Computed values

At the PBE+D3(BJ) level, a 2D form of Mo3SSe5 (Cm) (2 layers thick) (remark: doubtful) shows a conduction band minimum below the vacuum level of 3.73 eV.
At the PBE level, neutral interstitial In (In_i) in ordered In0.5Al0.5N (Pmn21) (simulation box of 32 atoms) shows a calculated largest spacing between adjacent energy levels near the Fermi level of 0.808 eV and a calculated ε(lowest unoccupied) − ε(highest occupied) of 0.000 eV. In the lab, In0.5Al0.5N (alloy, wurtzite, P63mc) shows an optical gap of 2.56 eV (film, sputtered on sapphire, degenerate n-type 10^20-10^21 cm-3, Burstein-Moss shifted).
According to r2SCAN, Ca3GeS (Imma) has a G_Hill of 18.09 GPa, a modulus of elasticity (Hill average) of 47.26 GPa, a Poisson's ratio (Voigt–Reuss–Hill average) of 0.306, a longitudinal wave speed c_L in a polycrystal of 4.966 km s⁻¹, an aggregate shear-wave velocity V_S of 2.624 km s⁻¹ and a Debye temperature Θ_D from the average sound velocity of 286.1 K.
At the r2SCAN level, a (10-10)-oriented surface of 2H-aluminum phosphide (thickness t = 16.7 Å) shows a calculated energy gap of 2.15 eV. When bulk AlP (F-43m) is measured, the band gap is 2.45 eV (300 K, indirect absorption edge).
At the r2SCAN level, a 2D form of SSeW (P-3m1) (1 layer thick) shows a harmonic average of the effective mass of holes over crystal directions of 0.462 m_e.
At the PBE level, TaRuN (P4/nmm) shows an a-axis lattice constant of 3.023 angstrom, a c of 7.981 angstrom, a volumetric mass density of 13.48 g/cm³, a ⟨d_NN⟩ of 2.143 angstrom and a shortest interatomic distance of 2.129 angstrom.
At the r2SCAN level, neutral antisite C on the Si sublattice (C_Si) (3-fold site) in CGeSi2 (R3m) (simulation box of 28 atoms) shows an electronic DOS in a window of about ±0.4 eV centered on the Fermi energy of 0.171 states/eV per atom.
At the PBE+D3 level, a 2D form of rhombohedral indium monoselenide (1 layer thick) shows an ionization potential of 5.99 eV.
At the PBEsol level, a (100)-oriented surface of GeTeTh (I4/mmm) (thickness t = 8.3 Å) (remark: doubtful) shows an electronic DOS in a window of about ±0.2 eV centered on the Fermi energy of 0.343 states/eV per atom.
According to LDA, gold has an average volume per atom of 16.7 Å³ per atom. In the lab, it shows a volume of 16.88 Å³/atom (293 K, diffraction).
At the PBEsol level, a (11-20)-oriented surface of ordered Sn0.25Ge0.75 (R3m) (hydrogen-terminated film, 4.2 Å thick) shows a calculated direct band gap of 1.945 eV.
According to PBE, a (010)-oriented surface of Ag3H4LiPd2 (Amm2) (thickness t = 6.9 Å) has a work function φ of 4.52 eV.
At the PBE level, Si-site Sb (Sb_Si) in willemite-II silicon nitride (I-43d) (x_Sb = 16.7%) shows an a-axis lattice constant of 6.732 angstrom, a ⟨d_NN⟩ (dopant site, 4-fold coordination) of 2.056 angstrom and a lattice volume change on a per-atom basis of 11.64 %.
At the AM05 level, CoNiPt2Si4 (Pm) shows an electronic DOS in a window of about ±0.4 eV centered on the Fermi energy of 0.268 states/eV per atom.
At the r2SCAN level, a (10-10)-oriented surface of MoN2Ta (P-3m1) (thickness t = 7.4 Å) (remark: doubtful: it includes the strain energy of another functional's geometry) shows a surface formation energy of 2.23 J m-2.
According to rVV10, Br7ClHfZr (P1) (remark: doubtful: it includes the strain energy of another functional's geometry) has an E_mix (ref. HfZrCl8 and HfZrBr8, both P2) of 0.664 meV atom⁻¹.